Task: estimate the PBEsol result for Co3Ge2Se2 (space group R-3m, No. 166) (-1.2% uniaxial deformation along [0001]).
Answer: volume 14.2 Å³/atom

Q: What does MACE-MPA-0 (machine-learned potential) give for Mg3SnO4 (space group Cmmm, No. 65)?
A: The volume is 11.5 Å³/atom.

Task: estimate the PET-OMat-S (machine-learned potential) result for ordered In0.75Ga0.25Sb (space group Cm, No. 8) (remark: without LO-TO splitting).
Answer: highest zone-center phonon 187 cm-1

Q: What does r2SCAN give for B3P2As (space group I-4m2) (+1% uniaxial strain along [100])?
A: The theoretical band gap is 1.19 eV.

Task: estimate the MACE-MPA-0 (machine-learned potential) result for HgSiN2 (space group P3m1) (+2.4% biaxial strain in the (11-20) plane, other dimensions held).
Answer: energy relative to the unstrained cell 18.34 meV/atom and mean in-plane stress, positive in tension 9.195 GPa

Q: What does PET-MAD-S 1.6 (machine-learned potential) give for ordered Ga0.75Al0.25N (space group P3m1, No. 156) ((0001) biaxial strain, ε = +2%)?
A: The lowest optical phonon at the zone centre (negative if imaginary) is 112.0 cm⁻¹.

Task: estimate the MACE-MPA-0 (machine-learned potential) result for VMn2Si (space group Fm-3m, No. 225).
Answer: bulk modulus 231 GPa

Q: What does r2SCAN give for matlockite-type SrFI?
A: The theoretical smallest direct gap is 5.093 eV.

Task: estimate the PBEsol result for MgSn3O4 (space group Cm, No. 8) (under an applied pressure of 5 GPa).
Answer: theoretical band gap 0.53 eV

Q: What does LDA give for TiTaAl2 (space group P3m1, No. 156)?
A: The theoretical band gap is 0.00 eV.

Task: estimate the WC result for Mg2InVO6 (space group Cc, No. 9) (remark: doubtful).
Answer: hole mass (harmonic mean over directions) 2.502 m_e

Task: estimate the RPBE result for Hg3Zn2CdS3Se3 (space group P31m, No. 157).
Answer: electron effective mass 0.04 m_e

Task: estimate the PBE result for Ga3As2Sb (space group P3m1, No. 156).
Answer: volume 26.0 Å³/atom

Task: estimate the PBEsol result for Y2Ga2AlN5 (space group R-3m, No. 166).
Answer: theoretical band gap 0.90 eV

Task: estimate the r2SCAN result for BaSrHfPbO6 (space group Pmm2) (remark: doubtful).
Answer: volume 14.8 Å³/atom

Task: estimate the WC result for Ba3Cd2Sb4 (space group C2/m, No. 12) (+1% uniaxial deformation along [010]).
Answer: energy relative to the unstrained cell 0.354 meV/atom and uniaxial stress, positive in tension 0.323 GPa

Q: What does LDA give for Zr2HfTiO8 (space group P1, No. 1)?
A: The electron effective mass is 2.27 m_e.

Q: What does PBEsol give for spinel titanium(IV) sulfide ((001) biaxial strain, ε = +1.5%)?
A: The density is 3.294 g/cm³, the mean distance to the nearest neighbour is 2.402 Å, the shortest distance from Ti to its first shell of neighbours is 2.402 Å, the longest distance from Ti to its first shell of neighbours is 2.418 Å and the strain normal to the (001) plane is -1.409 %.
As measured, unstrained TiS2 (C6, P-3m1) has a density of 3.27 g/cm³.

Q: What does PBEsol give for Li3AsO4 (space group I4/mmm)?
A: The hole mass (harmonic mean over directions) is 1.342 m_e.

Task: estimate the WC result for tetragonal barium titanium oxide (under an applied pressure of 4 GPa).
Answer: theoretical band gap 1.86 eV
In experiments on BaTiO3 (P4mm) at ambient pressure, the band gap is 3.25 eV.

Q: What does PBE+D3 give for indium monobismuthide (space group Fm-3m, No. 225)?
A: The volume is 30.9 Å³/atom.
Measurements on InBi (P4/nmm) find a volume of 29.88 Å³/atom (diffraction).

Q: What does GW (G₀W₀@PBE) give for Y2PF3 (space group Cmmm, No. 65) (under an applied pressure of 6 GPa)?
A: The theoretical smallest direct gap is 2.527 eV.

Q: What does revPBE give for yttrium orthoniobate (space group P-4m2, No. 115) (under an applied pressure of 12 GPa)?
A: The hole mass (harmonic mean over directions) is 1.356 m_e.

Task: estimate the PBEsol result for Hf2WMoN4 (space group C2/m, No. 12) (under an applied pressure of 1.5 GPa).
Answer: density of states within about 0.2 eV of the Fermi level 0.241 states/eV per atom

Q: What does LAK give for LaBiFe2O6 (space group R32) (at 7.5 GPa)?
A: The magnetic moment is 0.91 μB/atom.

Task: estimate the PET-OMat-S (machine-learned potential) result for TaNbP2 (space group C2) (C2 order).
Answer: bulk modulus 198 GPa

Q: What does PBEsol give for Fe (space group Fm-3m) (remark: doubtful)?
A: The bulk modulus is 321 GPa.
Measurements on Fe (Im-3m) find a bulk modulus of 160 GPa (approximate value).

Task: estimate the EAM (force field) result for FeCu (space group P4/mmm) (remark: doubtful: it relaxed to a cell whose proportions differ from the given one's by over 8%).
Answer: volume 11.9 Å³/atom

Q: What does PBE0 give for Ga3ScO6 (space group R3, No. 146) (cell parameters taken from Ga3AlO6)?
A: The theoretical smallest direct gap is 6.502 eV.

Task: estimate the PBE+D3(BJ) result for ordered In0.5Ga0.5S (space group P-6m2, No. 187).
Answer: bulk modulus 32 GPa

Q: What does PBE give for zirconium orthogermanate (space group I-4m2, No. 119) (under an applied pressure of 4 GPa)?
A: The electron effective mass is 0.62 m_e.

Q: What does PBEsol give for molybdenum?
A: The bulk modulus is 282 GPa.
Experiment gives Mo (Im-3m) a bulk modulus of 267 GPa.